GGA-PBEsol run on cubic CaTiO3 finished: calculated minimum direct band gap = 2.308 eV [measured: CaTiO3 (orthorhombic perovskite, Pnma): smallest direct gap 3.5 eV (Gamma-Gamma, approximate)]
r2SCAN+D4 run on InTe (space group R3m) finished: calculated minimum direct band gap = 0.601 eV [measured: InTe (tetragonal TlSe-type, I4/mcm): band gap 0.4 eV (77 K, scanning tunnelling spectroscopy)]
HSE06 run on In2 Mo1 O6 (space group P42/mnm) finished: calculated minimum direct band gap = 2.229 eV
PET-OMat-S (machine-learned potential) run on Co1 Ge2 S4 Zn1 (space group P4/mmm) finished: V/N = 23 A^3/atom
GGA-PBE run on Fe1 Ge4 Pr1 (space group Pmma) finished: V/N = 19 A^3/atom
GGA-PBEsol run on Ca1 Hf2 O6 Pb1 (space group P4/mmm) finished: calculated bandgap = 3.2 eV
GGA-PBE run on Al1 Mo1 Ta1 W1 (space group F-43m) finished: bulk modulus = 212 GPa
HSE06@PBE run on pyrochlore Y2Hf2O7, at 4 GPa finished: calculated bandgap = 4.9 eV
HSE06@PBE run on Cd2 Pb1 S3 (space group Cc), -1.2% strain applied along the [010] axis finished: calculated minimum direct band gap = 2.746 eV
GGA-PBEsol run on Mo2 N3 Ta1 (space group P-6m2) finished: V/N = 10 A^3/atom
PET-OMat-S+D3(BJ) (machine-learned potential) run on Al1 Br4 Li1 (space group P-4m2) finished: E_form = -1.2 eV/atom
GGA-PBEsol run on Cl12 K4 Sc1 Ta1 (space group R-3m) finished: E_form = -1.9 eV/atom
LDA run on O5 Ta2 (space group Cmmm) finished: reciprocal of the direction-averaged inverse hole effective mass = 2.101 mₑ
HSEsol run on Br1 I1 Ni1, freestanding sheet finished: calculated bandgap = 2.2 eV
PET-OMAD-S (machine-learned potential) run on Al6 As1 P5 (space group P3m1) finished: polycrystalline shear modulus in the Voigt-Reuss-Hill approximation = 41.72 GPa, Hill Young's modulus EH = 106.7 GPa, elastic modulus C11 = 144.2 GPa, elastic modulus C12 = 53.00 GPa, elastic modulus C13 = 43.60 GPa, elastic modulus C33 = 153.1 GPa
GGA-PBE run on CsCl-type MgPd finished: near-Fermi-level density of states (DOS, window half-width ≈ 0.2 eV) = 0.458 states/eV per atom
r²SCAN run on ZnSnO2 (space group Imma) finished: largest Sn–ligand distance in the first coordination shell = 2.216 Å
GGA-PBEsol run on Ta2W2CN (space group P2/m), +1.5% uniaxial strain along [100], other dimensions held finished: near-Fermi-level density of states (DOS, window half-width ≈ 0.2 eV) = 0.453 states/eV per atom, energy difference ΔE with respect to the unstrained lattice = 4.118 meV per atom, uniaxial normal stress (compression negative) = 6.924 GPa
PET-OMat-S (machine-learned potential) run on Ag1 Cl2 Li1 (space group P3m1) finished: polycrystalline shear modulus in the Voigt-Reuss-Hill approximation = 5.35 GPa, Hill Young's modulus EH = 14.94 GPa, elastic modulus C11 = 27.29 GPa, elastic modulus C12 = 18.46 GPa, elastic modulus C13 = 22.49 GPa, elastic modulus C33 = 41.90 GPa
PBE+D3(BJ) run on O2 Si1 (space group Fd-3m) finished: calculated bandgap = 6.2 eV [measured: O2 Si1 (phase not stated): band gap 9.0 eV (300 K)]
PET-MAD-S 1.6 (machine-learned potential) run on C4 Nb2 Ta1 Ti1 (space group P2/m), biaxially strained by -0.8% in the (010) plane finished: V/N = 11 A^3/atom
GGA-PBE run on Mo2 Nb1 S5 Se3 W1, freestanding sheet, in-plane εxx = εyy = +1% finished: mean nearest-neighbour distance = 2.458 Å, geometric thickness (center to center of the outermost atoms) = 3.450 Å, shortest Mo–X distance (X in the first shell) = 2.423 Å, largest Mo–ligand distance in the first coordination shell = 2.569 Å
Stillinger-Weber (force field) run on zinc-blende CdTe (space group F-43m), -1% biaxial strain in the (001) plane (remark: without LO-TO splitting) finished: highest-frequency Γ mode without LO–TO splitting = 206 cm-1 [measured: unstrained CdTe (F-43m): highest zone-centre phonon 141 cm⁻¹ (Raman scattering)]
GGA-PBE run on Bi2 Br1 Eu1 O4 (space group P4/mmm), biaxially strained by -2.4% in the (001) plane finished: a = 3.855 Å, c-axis lattice parameter = 9.584 Å, calculated density = 8.324 g/cc, mean nearest-neighbour distance = 2.418 Å, shortest Bi–X distance (X in the first shell) = 2.238 Å, largest Bi–ligand distance in the first coordination shell = 2.238 Å [measured: unstrained Bi2 Br1 Eu1 O4 (P4/mmm): a = 3.901, c = 9.179 Å (diffraction)]
GGA-PBE run on ordered Zr0.25Ti0.75O2 (space group C222), shear strain of +3.6% between the [100] and [010] directions (remark: doubtful: the cells may differ in a second way, such as a distortion that only some of them made, so their differences needn't come from the stated change) finished: calculated minimum direct band gap = 2.315 eV
LDA run on HgZn3Te4 (space group Amm2), -1% uniaxial strain along [010] finished: electron effective mass = 0.06 mₑ
GFN1-xTB (tight binding) run on As2 Ga3 P1 (space group P3m1), biaxially strained by +1% in the (0001) plane (remark: without LO-TO splitting) finished: highest-frequency Γ mode without LO–TO splitting = 311 cm-1
HSE06@PBE run on Ga2 In1 P3 (space group I-4m2), biaxially strained by +0.75% in the (110) plane finished: calculated minimum direct band gap = 1.962 eV
GGA-PBEsol run on Cu8 Ni1 Sb3 (space group I-4m2) finished: a = 3.824 Å, c-axis lattice parameter = 22.95 Å, calculated density = 9.228 g/cc, mean nearest-neighbour distance = 2.677 Å, shortest Sb–X distance (X in the first shell) = 2.646 Å, largest Sb–ligand distance in the first coordination shell = 2.737 Å
PBE+U run on YFe4Ni3O12 (space group Im-3) finished: maximum spin magnetic moment on a single atom = 4.220 Bohr magnetons
PBE+U run on B1 Fe1 O4 Pb1 (space group Pnma) finished: net magnetic moment μ = 0.0 μ_B/atom
rev-vdW-DF2 run on ordered Sn0.5Ge0.5Se (space group Pmc21) finished: V/N = 25 A^3/atom